Calculated properties

Formula & Symmetry & Case & Method & Remark & Result & lab value \\
\hline
tetragonal CaLa2GeN & P4/mmm, #123 & - & HISS & - & calculated electronic band gap 0.0 eV & - \\
scheelite LuVO4 & - & P = 20 GPa & HSE12s & - & calculated electronic band gap 4.8 eV & LuVO4 (I41/amd) at ambient pressure: band gap = 3.76 eV (optical absorption) \\
CsLiI2 & P4/nmm & -1.5% uniaxial strain along [001] & r2SCAN meta-GGA & - & average lateral strain 0.150 % & - \\
Na5InO4 & C2/m & - & HSE06 hybrid DFT & - & formation energy -1.3 eV per atom & - \\
Hf4RhIn & P4/mmm & - & DFT (PBEsol) & without LO-TO splitting & highest optical phonon frequency at Γ 168 1/cm & - \\
trigonal TiTa3Nb2C6 & P3m1, #156 & - & r2SCAN meta-GGA & - & formation energy -0.8 eV per atom & - \\
trigonal Ga2B4As3Bi3 & P3m1, #156 & - & r2SCAN meta-GGA & without LO-TO splitting & highest optical phonon frequency at Γ 640 1/cm & - \\
cubic VFe3 & Pm-3m, #221 & - & DFT-LDA & - & min. optical phonon freq. at Γ (imag. as negative) 204.1 1/cm & - \\